{"compound": "VWSe₄", "system": "sheet, cell parameters taken from WMoSe₄", "method": "vdW-DF-C09", "magnetization M [μB/atom]": 0.1}
{"compound": "Mn₃Fe₂Ba₃O₁₂", "space_group": "P6̄2m", "method": "r2SCAN", "magnetization M [μB/atom]": 0.9}
{"compound": "manganese(II) selenide", "space_group": "P6₃/mmc", "method": "revPBE", "remark": "not the ground state", "magnetization M [μB/atom]": 2.3}
{"compound": "CuAsF₄", "space_group": "Cmmm", "system": "12 GPa", "method": "PBEsol", "magnetization M [μB/atom]": 0.0}
{"compound": "corundum-type chromium(III) oxide", "method": "TPSS", "magnetization M [μB/atom]": 0.0}
{"compound": "chromium sulfur bromide", "system": "sheet, uniaxial strain εyy = +1.2%, y in-plane and ⊥ shortest lattice vector", "method": "r2SCAN", "magnetization M [μB/atom]": 1.0}
{"compound": "V₂O₂Te", "space_group": "I4₁md", "system": "5 GPa", "method": "PBEsol", "magnetization M [μB/atom]": 0.1}
{"compound": "fct iron platinum", "system": "+1.6% (001) biaxial strain", "method": "r2SCAN", "magnetization M [μB/atom]": 1.8, "lab value": "unstrained FePt (P4/mmm): net moment = 1.7 μB/atom"}
{"compound": "NiPdPtFe", "space_group": "Pmmm", "system": "-1.2% (001) biaxial strain", "method": "LDA (VWN)", "magnetization M [μB/atom]": 1.1}
{"compound": "ZnFe₂K₃F₉", "space_group": "P4/mmm", "method": "r2SCAN", "magnetization M [μB/atom]": 0.0}
{"compound": "AlCuCo₂", "space_group": "P4/mmm", "method": "PBE", "magnetization M [μB/atom]": 0.3}
{"compound": "Sr5Rh12Co2C10", "space_group": "Fmmm", "method": "PBE", "magnetization M [μB/atom]": 0.0}
{"compound": "NiCo₂Ti", "space_group": "R3̄m", "method": "PBE", "magnetization M [μB/atom]": 0.4}
{"compound": "cattierite (cobalt disulfide)", "method": "HSE06", "magnetization M [μB/atom]": 0.3, "lab value": "saturation moment per atom = 0.28 μB (bulk, printed per Co atom)"}
{"compound": "Mn₆CrSbO₁₂", "space_group": "C2/m", "method": "PBE+U", "magnetization M [μB/atom]": 1.4}
{"compound": "VHfN₂", "space_group": "P4/mmm", "method": "r2SCAN", "magnetization M [μB/atom]": 0.5}
{"compound": "Ba2ZrMoO6", "space_group": "Fm-3m", "system": "-3.6% uniaxial strain along [111]", "method": "r2SCAN", "magnetization M [μB/atom]": 0.2}
{"compound": "Cr₂OSI₂", "space_group": "Pmm2", "method": "LDA+U", "magnetization M [μB/atom]": 1.0}
{"compound": "sodium manganese dioxide", "space_group": "P1̄", "method": "PBE+U", "magnetization M [μB/atom]": 0.0}
{"compound": "Cr₂Na₆O₇", "space_group": "Pc", "method": "r2SCAN", "magnetization M [μB/atom]": 0.3}
{"compound": "MnY₄O₇", "space_group": "C2/m", "method": "r2SCAN", "magnetization M [μB/atom]": 0.0}
{"compound": "AuMnSb", "space_group": "F4̄3m", "system": "cell parameters taken from MnPtSb", "method": "PBEsol", "magnetization M [μB/atom]": 1.5}
{"compound": "calcite-type ferric borate", "system": "+0.8% uniaxial strain parallel to [0001]", "method": "r2SCAN", "remark": "not the ground state", "magnetization M [μB/atom]": 1.0}
{"compound": "NdS", "space_group": "Fm-3m", "method": "HSE06", "magnetization M [μB/atom]": 1.5}